First-principles data

Q: What does PBEsol give for GeSi2 (Cm, No. 8) (uniaxial strain ∥ [010]: -0.8%) (remark: doubtful: the gap is so narrow that the bands may be inverted)?
A: The direction-averaged hole mass mh (harmonic mean) is 0.243 m_e.

Task: estimate the revPBE result for Fe3ZnN (Pm-3m, No. 221) (remark: doubtful: it includes the strain energy of another functional's geometry).
Answer: enthalpy of formation -0.16 eV atom⁻¹

Q: What does LDA give for Sc2Ge2Te5 (P-3m1) (at 8 GPa) (remark: doubtful: the gap is so narrow that the bands may be crossed or inverted)?
A: The calculated band gap is 0.07 eV.

Task: estimate the LDA result for CdGaAlSe4 (I-4).
Answer: direction-averaged hole mass mh (harmonic mean) 0.333 m_e, G_VRH 22.41 GPa, VRH Young's modulus 56.92 GPa, C11 58.64 GPa and C12 26.73 GPa

Q: What does GLLB-SC give for M'-type yttrium tantalate ((001) in-plane biaxial strain of -0.8%)?
A: The calculated direct band gap is 6.953 eV.
As measured, unstrained YTaO4 (C2/c) has a band gap of 5.0 eV (transmittance).

Task: estimate the PBE+D3(BJ) result for GaAl3B4N8 (Pmm2, No. 25).
Answer: atomic volume 10.7 Å3/atom

Q: What does PBE+U give for Na2Fe3TaO8 (C2/m)?
A: The net magnetic moment μ is 0.36 μB per atom.

Q: What does RPBE give for ordered Sn0.5Si0.5O2 (F-43m, No. 216) (remark: doubtful)?
A: The direction-averaged hole mass mh (harmonic mean) is 2.592 m_e.

Task: estimate the PBEsol result for TiNbO4 (P-4m2) (at 3 GPa).
Answer: a-axis lattice constant 3.437 angstrom, length of lattice vector c 5.023 angstrom, density 5.731 g cm⁻³, mean nearest-neighbour (NN) spacing 1.960 angstrom, shortest bond length from O to its first coordination sphere 1.960 angstrom and longest O–neighbour distance in the first coordination sphere 1.960 angstrom

Q: What does r2SCAN give for TaNb2C3 (Cm, No. 8)?
A: The density is 9.965 g cm⁻³, the mean nearest-neighbour (NN) spacing is 2.234 angstrom, the a-axis lattice constant is 11.98 angstrom, the b is 3.108 angstrom, the length of lattice vector c is 7.590 angstrom and the lattice angle β of the conventional cell is 108.1 degrees.

Q: What does PBE+D3(BJ) give for In9Al2GaTe3Se9 (P31m, No. 157) ((0001) in-plane biaxial strain of +1%)?
A: The a-axis lattice constant is 7.063 angstrom, the length of lattice vector c is 16.81 angstrom, the density is 5.146 g cm⁻³, the mean nearest-neighbour (NN) spacing is 2.663 angstrom, the shortest bond length from Ga to its first coordination sphere is 2.632 angstrom and the longest Ga–neighbour distance in the first coordination sphere is 2.704 angstrom.

Q: What does r²SCAN0 give for ScSbSe3 (Pnma, No. 62)?
A: The calculated band gap is 2.35 eV.

Q: What does WC give for cubic cadmium(II) fluoride ((001) in-plane biaxial strain of -1.2%) (remark: doubtful: it includes the strain energy of another functional's geometry)?
A: The strain energy is 2.251 meV per atom.

Q: What does PBEsol give for Sn3C5 (P-43m)?
A: The enthalpy of formation is 1.14 eV atom⁻¹.

Task: estimate the revPBE result for AlBNP (Cm, No. 8).
Answer: electronic density of states near the Fermi level (within about 0.2 eV) 0.132 states/eV per atom

Task: estimate the revPBE+D3 result for GeSi2N4 (Pm) (at 10 GPa).
Answer: calculated direct band gap 4.393 eV